- BaSiCl6 in No. 225: RS-DDH calculated lowest direct bandgap 6.402 eV
- Bi3NbO7 in C2221, +0.8% biaxial strain in the (010) plane: GW (G0W0 from r2SCAN) calculated lowest direct bandgap 3.045 eV
- Ag2GeS3 in No. 9, ε_biax = +1.5% in the (001) plane: hybrid DFT (HSE06) calculated lowest direct bandgap 1.401 eV [observed: unstrained Ag2GeS3 (Cmc21): smallest direct gap = 2.13 eV (powder, UV-vis diffuse reflectance)]
- C11H7N in No. 4, at 3 gigapascals: HSE06+D3 calculated lowest direct bandgap 3.334 eV
- SbF3 in No. 225: GW (G0W0 from PBE) calculated lowest direct bandgap 4.838 eV
- ordered Mg0.25Cd0.75S0.5Se0.5 in No. 160, ε_biax = +3% in the (0001) plane: hybrid DFT (HSE06) calculated lowest direct bandgap 1.218 eV, energy difference ΔE with respect to the unstrained lattice 14.06 meV atom⁻¹, ⟨σ∥⟩ (tension positive) 3.645 GPa
- InGa6P7 in No. 119, ε_biax = +2% in the (110) plane: DFT (LDA) calculated lowest direct bandgap 1.067 eV
- SrPdO3 in No. 194, lattice parameters set to SrNiO3 values: hybrid DFT (HSE06) calculated lowest direct bandgap 3.036 eV